First-principles data

* Co3Pt3Ni2 (space group R3m): DFT-PBE formation energy 0.03 eV/atom
* Pb5Se3Te2 (space group C2/m), -1% biaxial strain in the (001) plane: DFT-PBEsol distance from Se to its farthest first-shell neighbor 3.099 Å, ε⊥ (normal to the (001) plane) 0.781 %
* tetragonal WSi2, uniaxial strain ∥ [110]: -2.4%: PET-OMAD-S (machine-learned potential) strain-induced change in total energy 10.64 meV atom⁻¹, uniaxial stress (+ tensile, − compressive) -10.84 GPa
* GaIn3O6 (space group Pm), under uniaxial strain of +3% in the [100] direction, other dimensions fixed: PET-OMat-S (machine-learned potential) strain-induced change in total energy 8.335 meV atom⁻¹, uniaxial stress (+ tensile, − compressive) 6.640 GPa
* Ru2Cl5Br (space group Amm2), under biaxial strain of +1.5% in the (001) plane: rev-vdW-DF2 DOS near EF (about ±0.2 eV) 0.783 states/eV per atom, average in-plane stress (σxx + σyy)/2 (tensile > 0) 1.031 GPa
* CoCuAl3 (space group P3m1), under biaxial strain of +2% in the (11-20) plane: EAM (force field) atomic volume 15.9 A^3/atom
* LiHgPO4 (space group Pnma): revPBE hole eff. mass (directional harmonic avg.) 1.768 mₑ
* PbTiO2S (space group P4/mmm), at the lattice parameters of PbHfO2S: DFT-PBE average nearest-neighbor distance 2.341 Å, Ti-site bond length averaged over the 4 nearest neighbours 2.064 Å
* Zr2Ti3N5 (space group C2/m), uniaxial strain ∥ [001]: +3%: DFT-r2SCAN calculated energy band gap 0.00 eV
* ZrTiSn2 (space group Pmn2_1), biaxially strained by -2.25% in the (010) plane, cell otherwise fixed: DFT (LDA) strain-induced change in total energy 17.36 meV atom⁻¹, average in-plane stress (σxx + σyy)/2 (tensile > 0) -6.354 GPa
* BiRuLa2O6 (space group R3), at 7.5 gigapascals: PET-OMat-S (machine-learned potential) atomic volume 14.0 A^3/atom
* InGaAsBi (space group Pmm2), under biaxial strain of +1.2% in the (100) plane: DFT-PBE DOS near EF (about ±0.2 eV) 0.135 states/eV per atom, strain-induced change in total energy 1.983 meV atom⁻¹, average in-plane stress (σxx + σyy)/2 (tensile > 0) 0.755 GPa
* W3GaN (space group Pm-3m), at the lattice parameters of Cr3GaN: DFT-PBE calculated energy band gap 0.00 eV
* CuAu-ordered Ga2PAs (space group P-4m2), under biaxial strain of +1% in the (001) plane: GW (G0W0@PBE) calculated energy band gap 1.15 eV [measured: unstrained Ga2PAs (alloy, F-43m): band gap = 2.0 eV (300 K)]
* MnP-type FeAs: DFT-PBEsol (remark: not the ground state) magnetic moment per atom 0.24 μ_B/atom
* AlB5As6 (space group Amm2): PBE+D3(BJ) length of lattice vector a 6.985 Å, b 3.457 Å, unit-cell edge length c 18.37 Å, mass density 3.973 g cm⁻³, average nearest-neighbor distance 1.983 Å, shortest As–X distance (X in the first shell) 1.887 Å